Simulation summary

## Cs5AuSn4 (space group P-1)
r2SCAN results
net magnetization: 0.0 μB/atom

## ScTi6Cl16 (space group P-3m1)
r2SCAN+rVV10 results
remark: the magnetic order is undecided
net magnetization: 0.0 μB/atom

## Ta2CrOs (space group Fm-3m)
r2SCAN results
net magnetization: 0.0 μB/atom

## RbCoO2 (space group P42/m)
r2SCAN+U results
computed direct gap Eg^dir: 1.36 eV

## SrBiO2Br (space group Cmcm)
HSEsol results
computed energy gap: 4.2 eV

## Li5Al3V2O10 (space group C2/m)
r2SCAN+U results
theoretical density: 3.78 g/cm³
decomposition energy ΔEd (compound minus competing phases): 50 meV atom⁻¹

## NaTl2MoF6 (space group Fm-3m)
r2SCAN+U results
remark: the magnetic order is undecided
net magnetization: 0.3 μB/atom

## CsBr2F (space group Amm2)
r2SCAN+rVV10 results
net magnetization: 0.0 μB/atom

## HfOBr2 (space group P63/mmc)
HSE06 results
computed direct gap Eg^dir: 3.48 eV

## NbBr5 (space group C2/m)
HSE06 results
computed energy gap: 2.3 eV
measured: NbBr5 (phase not stated): band gap 2.0 eV

## chalcopyrite MgSiP2
HSE06 results
computed direct gap Eg^dir: 1.96 eV
measured: band gap 2.34 eV (chalcopyrite, UV-vis-NIR transmittance)

## LuOCl (space group P4/nmm)
PBE results
volume: 20 Å3/atom

## RbYSe2 (space group P63/mmc)
r2SCAN results
theoretical density: 4.44 g/cm³
decomposition energy ΔEd (compound minus competing phases): 37 meV atom⁻¹
cohesion energy: 4.48 eV/atom

## Co3Si (space group P63/mmc)
PBE results
shear elastic modulus: 102 GPa
E-modulus: 270 GPa

## chalcopyrite CuFeS2
PBE results
net magnetization: 0.0 μB/atom

## MnMo2O7 (space group R-3)
r2SCAN+U results
computed direct gap Eg^dir: 2.47 eV